kyawthuite (BiSbO4) by r2SCAN => calculated bandgap 3.32 eV
La2TaNbP4O24S2 (space group P1, no. 1) by HSE06 => calculated bandgap 4.22 eV
Sn2Zn2SbP3 (space group C2, no. 5) by G0W0 with spin-orbit coupling => calculated bandgap 0.97 eV
ZnK6Se4 (space group P63mc, no. 186) by DD-RSH-CAM with spin-orbit coupling => calculated bandgap 3.64 eV
TmSmO3 (space group Pnma, no. 62) by HSE06 (remark: 4f levels left out) => calculated bandgap 6.40 eV
OsPt15Se16 (space group Fmm2, no. 42) by HSE06 => calculated bandgap 0.76 eV
Cd8Si8Sb15Se (space group C2) by HSEsol => calculated bandgap 0.00 eV
PbSb2O6-type CaSb2O6 (space group P-31m) by HSE06 => calculated bandgap 4.74 eV [measured: band gap 3.6 eV (layered structure)]
Bi2Pb2Te5 (space group P-3m1, no. 164) by r2SCAN+rVV10 => calculated bandgap 0.84 eV
AlAsO3 (space group R-3, no. 148) by HSE06 => calculated bandgap 5.13 eV
TcCaO3 (space group Pnma, no. 62) by r2SCAN => calculated bandgap 1.36 eV
CaTlBr3 (space group Cmcm, no. 63) by HSE06 => calculated bandgap 4.52 eV
Ga2BeSiN4 (space group I-4, no. 82) by HSE06 => calculated bandgap 4.70 eV
BaAlBO4 (space group Cm) by HSE06 with spin-orbit coupling => calculated bandgap 6.06 eV
Ga2Ca3N4 (space group C2/c, no. 15) by HSE06 => calculated bandgap 3.23 eV
stibnite Sb2S3 by DD-RSH-CAM with spin-orbit coupling => calculated bandgap 1.74 eV [measured: band gap 1.7 eV (orthorhombic, 300 K)]
Mg2SrAs2 (space group P-3m1, no. 164) by G0W0 with spin-orbit coupling => calculated bandgap 2.37 eV
TlBa16Al31O64 (space group P1) by HSE06 => calculated bandgap 4.67 eV
Pb2Ba3O7 (space group I4/mmm, no. 139) by HSE06 => calculated bandgap 1.16 eV
Cs2TeSe2 (space group Cmc21, no. 36) by an optimally tuned hybrid with spin-orbit coupling => calculated bandgap 2.11 eV
Cd4ZnS5 (space group R3m) by G0W0 with spin-orbit coupling => calculated bandgap 2.43 eV
ReSrN3 (space group C2/c, no. 15) by r2SCAN => calculated bandgap 2.33 eV
SnNa4Se4 (space group P-421c, no. 114) by HSE06 => calculated bandgap 2.46 eV [measured: SnNa4Se4 (tetragonal): band gap 2.17 eV (single crystal)]
Al4GaSb5 (space group Imm2, no. 44) by HSE06 => calculated bandgap 1.58 eV [measured: Al0.8Ga0.2Sb (alloy, F-43m): band gap 1.49 eV (300 K, cast ingot, p-type 8.6e17 to 2.8e18 cm-3, optical)]
pyrochlore Ti2Y2O7 (space group Fd-3m, no. 227) by HSEsol => calculated bandgap 4.57 eV
Al7InAg16B8O32 (space group I-4, no. 82) by evGW0 => calculated bandgap 2.59 eV
L12 Al3Ti (space group Pm-3m, no. 221) by r2SCAN+rVV10 => calculated bandgap 0.00 eV [measured: Al3Ti (phase not stated): band gap 0 eV (metallic, no gap)]
antifluorite Rb2Se by HSE06 => calculated bandgap 2.72 eV
BaS2 (space group C2/c, no. 15) by G0W0 with spin-orbit coupling => calculated bandgap 3.51 eV [measured: BaS2 (C2/c): band gap 2.72 eV (nanostructure, diffuse reflectance)]
Ga2SbP (space group P-4m2, no. 115) by DD-r2SCANH with spin-orbit coupling => calculated bandgap 0.66 eV
GaRu4Zr3 (space group P4/mmm, no. 123) by r2SCAN => calculated bandgap 0.00 eV
SnZn8Ag16Si7O32 (space group P1, no. 1) by r2SCANh => calculated bandgap 1.76 eV